Computed values

AlCu$_2$Ag in F-43m, at 3 gigapascals by DFT (PBE) → lattice constant a 6.036 Å, density 7.910 g/cm³, mean distance to the nearest neighbour 2.614 Å, shortest distance from Al to its first shell of neighbours 2.614 Å, longest distance from Al to its first shell of neighbours 2.614 Å, change in volume -2.399 %
half-Heusler PtScSb by DFT (PBE) → lattice constant a 6.391 Å, density 9.204 g/cm³, mean distance to the nearest neighbour 2.768 Å [lab value: a = 6.312 Å (powder)]
Mo$_2$HfN$_3$ in P-6m2, (0001) in-plane biaxial strain of -1.2% by r2SCAN meta-GGA → lattice constant a 2.898 Å, lattice constant c 17.21 Å, density 10.95 g/cm³, mean distance to the nearest neighbour 2.199 Å, shortest distance from N to its first shell of neighbours 2.181 Å, longest distance from N to its first shell of neighbours 2.234 Å
AgCd2AlS4 in Pmn21, +3% biaxial strain in the (001) plane by DFT (PBEsol) → lattice constant a 8.288 Å, lattice constant b 7.073 Å, lattice constant c 6.402 Å, density 4.317 g/cm³, mean distance to the nearest neighbour 2.375 Å, shortest distance from S to its first shell of neighbours 2.264 Å
Al2Cu in P-3m1 by DFT (PBEsol) → lattice constant a 2.832 Å, lattice constant c 6.193 Å, density 4.536 g/cm³, mean distance to the nearest neighbour 2.547 Å, shortest distance from Al to its first shell of neighbours 2.547 Å, longest distance from Al to its first shell of neighbours 2.832 Å [lab value: Al2Cu (I4/mcm): density = 4.35 g/cm³]
rhombohedral TaBiBa$_2$O$_6$, (0001) in-plane biaxial strain of +2% by DFT (PBE) → lattice constant a 6.277 Å, lattice constant c 14.61 Å, density 7.599 g/cm³, mean distance to the nearest neighbour 2.218 Å, shortest distance from Ta to its first shell of neighbours 2.024 Å, longest distance from Ta to its first shell of neighbours 2.024 Å
Rb2LiFe3F12 in C2/m by PBE+U → lattice constant a 12.60 Å, lattice constant b 7.456 Å, lattice constant c 7.326 Å, β of the conventional cell 124.0 °
Cs2CoP2 in Cmcm by DFT (PBE) → lattice constant a 7.025 Å, lattice constant b 15.52 Å, lattice constant c 5.683 Å